Simulation summary

We ran GLLB-SC on ScAuO₂ (P6₃/mmc) (+3% biaxial (0001) strain at constant perpendicular cell length) and found that its mean electron effective mass is 0.68 m_e.

When MoHfSe₅ (Pm) (at p = 2.5 GPa) is calculated with DFT (PBE), the volume is 26 Å³/atom.

We ran DFT (PBE) on Li2GaAlO4 (C2/m) (+1% biaxial strain in the (001) plane) and found that its lattice constant a is 9.894 Å, its lattice constant b is 2.914 Å, its lattice constant c is 4.994 Å, its density is 4.094 g/cm³, its mean distance to the nearest neighbour is 1.990 Å and its shortest distance from Al to its first shell of neighbours is 1.935 Å.

When Ag₂WO₄ (disilver tungstate) (Fd-3m) is calculated with DFT (PBEsol), the bulk modulus is 87 GPa.

We ran PET-OMat-S (machine-learned potential) on Pt₃NiCo₂ (P-3m1) and found that its elastic constant C11 is 297.6 GPa, its elastic constant C12 is 177.1 GPa, its elastic constant C13 is 104.7 GPa, its elastic constant C33 is 368.2 GPa and its elastic constant C44 is 0.42 GPa.

When NaAsNF (R3m) is calculated with HSE06@PBE, the theoretical band gap is 2.5 eV.

We ran DFT (r2SCAN) on Hg₃Cd₃Mg₂S₈ (P222) and found that its volume is 25 Å³/atom.

When Sn2GeSiO8 (I-4) is calculated with RPBE, the theoretical smallest direct gap is 1.479 eV.

We ran DFT (PBE) on 2H delafossite copper(I) gallium oxide (-1.5% biaxial strain parallel to (0001)) and found that its volume is 11 Å³/atom. Experimentally, unstrained CuGaO2 (R-3m) has a volume of 11.32 Å³/atom (diffraction).

We ran optB88-vdW on CdI2-type platinum(IV) selenide (+1.5% biaxial (0001) strain at constant perpendicular cell length) (remark: doubtful: it relaxed to a cell whose proportions differ from the given one's by over 8%) and found that its theoretical band gap is 0.0 eV. In experiments on PtSe2 (1T, P-3m1), the band gap is 0.62 eV (film, bilayer, scanning tunneling spectroscopy).

When BiVO₄ (bismuth vanadium tetraoxide) (Cmmm) is calculated with DFT (PBEsol), the formation energy is -1.7 eV/atom.

When BiFePb₂O₆ (Fm-3m) is calculated with DFT (PBE) (remark: not the ground state), the largest spin moment on one atom is 2.276 μB.

When SbNbO₄ (Pnna) is calculated with SevenNet-0 (machine-learned potential), the volume is 14 Å³/atom. In the lab, SbNbO4 (Pna21) shows a volume of 13.47 Å³/atom (diffraction).

We ran DFT (r2SCAN) on ordered Sc₀.₇₅Al₀.₂₅N (C2/m) and found that its shear modulus (Hill average) is 159.3 GPa, its Young's modulus (Hill average) is 385.1 GPa, its Poisson's ratio (Hill average) is 0.209, its longitudinal speed of sound in a polycrystal is 10.12 km/s and its transverse speed of sound in a polycrystal is 6.143 km/s.

When AuAl₂ (I4/mcm) (+1.5% biaxial strain parallel to (110)) is calculated with EAM (force field), the energy relative to the unstrained cell is 1.116 meV/atom and the mean in-plane stress, positive in tension is 0.649 GPa.

We ran PET-MAD-S 1.6 (machine-learned potential) on NbTiGe₂Si₂ (C2) and found that its volume is 15 Å³/atom.

We ran PET-MAD-S 1.6 (machine-learned potential) on ordered Ge₀.₂₅Si₀.₇₅ (R3m) and found that its formation energy is 0.0 eV/atom.

We ran vdW-DF-C09 on Ba₂AlTaO₆ (barium aluminum tantalate) (P4/mmm) and found that its hole mass (harmonic mean over directions) is 1.354 m_e.

When Ag (metallic silver) is calculated with rev-vdW-DF2, the elastic constant C44 is 47.43 GPa, the Poisson's ratio (Hill average) is 0.366, the longitudinal speed of sound in a polycrystal is 3.747 km/s, the transverse speed of sound in a polycrystal is 1.725 km/s and the elastic Debye temperature is 224.2 K. As measured, it has a C44 of 45.5 GPa (single crystal, 298 K), a Poisson's ratio of 0.37 (fcc), a longitudinal speed of sound of 3700 m/s (298 K, approximate typical value), a transverse speed of sound of 1.59 km/s (polycrystal, 293 K) and a Debye temperature of 215 K (representative value).

We ran DFT (r2SCAN) on PbTaSe₂ (P-6m2) (at p = 2 GPa) and found that its density of states within about 0.2 eV of the Fermi level is 0.396 states/eV per atom and its mean Fermi velocity is 5.341 10⁵ m/s.

When an atomically thin sheet of WSSe is calculated with WC (remark: doubtful), the electron affinity is 4.0 eV.

We ran SevenNet-0 (machine-learned potential) on SiGe5P8 (Pm) and found that its lowest optical phonon at the zone centre (negative if imaginary) is -109.9 cm⁻¹.

When Al₃Y₂N₅ (I4/mmm) is calculated with DFT (r2SCAN), the volume is 11 Å³/atom.

We ran DFT (r2SCAN) on Hf3NbFe8 (P3m1) (spins ferromagnetic) and found that its theoretical band gap is 0.0 eV.